Simulation summary

## ordered Ta0.5Nb0.5Si in R-3m
PET-OMAD-S (machine-learned potential) results
K0: 160 GPa

## Sc2YAl2N5 in C2/m
PET-MAD-S 1.6+D3(BJ) (machine-learned potential) results
K0: 199 GPa

## RuCoNiSi6 in Imm2
PET-OMat-S (machine-learned potential) results
K0: 163 GPa

## 1T-hafnium diselenide in P-3m1
PET-MAD-S 1.6+D3(BJ) (machine-learned potential) results
K0: 41 GPa

## CdZn3SeTe3 in P3m1
MACE-MPA-0 (machine-learned potential) results
K0: 44 GPa

## Ge6SSe3Te2 in Cm
MACE-MPA-0 (machine-learned potential) results
K0: 32 GPa

## BaSrHf2O6 in Amm2
MACE-MPA-0 (machine-learned potential) results
K0: 121 GPa

## w-indium(III) nitride
LDA results
K0: 148 GPa
lab value: bulk modulus 140 GPa (wurtzite, 300 K, adiabatic, derived from measured elastic constants)

## yttrium dialuminide (YAl2) in Fd-3m
LDA results
K0: 88 GPa
lab value: bulk modulus 80 GPa

## La3Si2N3O4 in I-4m2
PET-OMAD-S (machine-learned potential) results
K0: 144 GPa

## FeCoPt in Imm2
SevenNet-l3i5 (machine-learned potential) results
remark: doubtful: it relaxed to a cell whose proportions differ from the given one's by over 8%
K0: 202 GPa

## cristobalite-like boron phosphate
PBE results
K0: 58 GPa
lab value: bulk modulus 56 GPa (powder, high-pressure X-ray diffraction)

## ordered Sn0.5Si0.5S2 in I-4
PET-OMAD-S (machine-learned potential) results
K0: 19 GPa

## AuNiPdSn in P3m1
SevenNet-l3i5 (machine-learned potential) results
K0: 95 GPa

## ordered GaTe0.25Se0.5S0.25 in P3m1, P3m1 atomic arrangement with 12% mixed pairs
MACE-MPA-0+D3(BJ) (machine-learned potential) results
K0: 31 GPa

## ordered Cs0.75Rb0.25F in Cmmm
PBE results
K0: 21 GPa